Calculated properties

* AuNiV in Imm2, No. 44: GGA-PBE formation energy -0.09 eV per atom
* NbScSr2O6 in I4/m, No. 87: SevenNet-l3i5 (machine-learned potential) formation energy -3.08 eV per atom
* TiSiO4 in F-43m, No. 216: SevenNet-0 (machine-learned potential) formation energy -2.96 eV per atom
* NiMoSi in F-43m, No. 216: rev-vdW-DF2 (remark: doubtful: it includes the strain energy of another functional's geometry) formation energy 0.05 eV per atom
* rutile-type SiO2: WC (remark: doubtful: it includes the strain energy of another functional's geometry) formation energy -2.71 eV per atom; vs measured: formation enthalpy -874.4 kJ/mol (stishovite, 298 K)
* In3P2As in C2221, No. 20: PBEsol+D3 formation energy -0.20 eV per atom
* CuLi2S2 in I-4, No. 82: GGA-PBE formation energy -0.77 eV per atom
* As2Sb2S3Te3 in Cm, No. 8: LAK (remark: doubtful: it includes the strain energy of another functional's geometry) formation energy 0.07 eV per atom
* Mn5Si3-type Mo5Si3: GGA-PBE formation energy -0.31 eV per atom; vs measured: Mo5Si3 (I4/mcm): formation enthalpy -285 kJ/mol (298 K)
* PtAs2 in P-3m1, No. 164, C2/m before relaxation: rSCAN (remark: doubtful: it includes the strain energy of another functional's geometry) formation energy -0.17 eV per atom; vs measured: PtAs2 (Pa-3): formation enthalpy -175.7 kJ/mol (powder, 298 K, torsion effusion decomposition pressures)
* In2SbAs in P-4m2: r²SCAN+D3(BJ)-ATM (remark: doubtful: it includes the strain energy of another functional's geometry) formation energy -0.26 eV per atom
* Co3Al9Si in P63/mmc: GGA-PBE formation energy -0.36 eV per atom
* Pb3Si5C4 in P3m1: LAK (remark: doubtful: it includes the strain energy of another functional's geometry) formation energy 0.83 eV per atom
* ZrCuKS3 in Cmcm, No. 63: GGA-PBE formation energy -1.29 eV per atom
* Pd3Nb2Te8 in Pbam: r²SCAN formation energy -0.49 eV per atom
* BaFe4Sb12 in Im-3: GGA-PBEsol formation energy -0.26 eV per atom
* CuAsSe2 in R3m, No. 160: GGA-PBEsol (remark: doubtful: it includes the strain energy of another functional's geometry) formation energy 0.02 eV per atom; vs measured: CuAsSe2 (phase not stated): formation enthalpy -0.191 eV/atom (298 K, EMF)
* delta-Pd2Al3 in P-3m1: LAK (remark: doubtful: it includes the strain energy of another functional's geometry) formation energy -0.67 eV per atom
* rocksalt HfN: GGA-PBEsol formation energy -1.96 eV per atom; vs measured: formation enthalpy -88.2 kcal/mol (B1, 298 K)
* Ti4SiPd in P-6m2: r²SCAN (remark: doubtful: it includes the strain energy of another functional's geometry) formation energy -0.50 eV per atom
* AlSc2N3 in I4/mmm, No. 139: LDA formation energy -1.97 eV per atom
* Ti2ZrHfN4 in Cmme, No. 67: r²SCAN formation energy -1.95 eV per atom
* MnBa3O5 in I4/mcm, No. 140: PBE+U formation energy -2.66 eV per atom
* W8Ni3Co in Pm-3m, No. 221: LAK (remark: doubtful: it includes the strain energy of another functional's geometry) formation energy 0.91 eV per atom
* CdLaLiP2 in Pmmm, No. 47: PET-OMat-S (machine-learned potential) formation energy -0.77 eV per atom
* CdSnS2 in Cm, No. 8: r²SCAN+rVV10 (remark: doubtful: it includes the strain energy of another functional's geometry) formation energy -0.59 eV per atom
* SnNb3Ti3Sb in R3, No. 146: GGA-PBE (remark: doubtful: it includes the strain energy of another functional's geometry) formation energy -0.28 eV per atom
* HgAc4LiGe2 in R-3m, No. 166: PET-MAD-S 1.6 (machine-learned potential) formation energy -0.47 eV per atom
* GaInS2 in I222, No. 23: GGA-PBE (remark: doubtful: it includes the strain energy of another functional's geometry) formation energy -0.44 eV per atom
* SnGe7 in Amm2, No. 38: LDA formation energy 0.12 eV per atom
* InSe in Pnnm, No. 58, starting from orthorhombic Pnnm: r²SCAN (remark: doubtful: it includes the strain energy of another functional's geometry) formation energy -0.63 eV per atom; vs measured: InSe (phase not stated): formation enthalpy -120 kJ/mol
* Ni6GeSi2 in P-62m, No. 189: LAK (remark: doubtful: it includes the strain energy of another functional's geometry) formation energy -0.31 eV per atom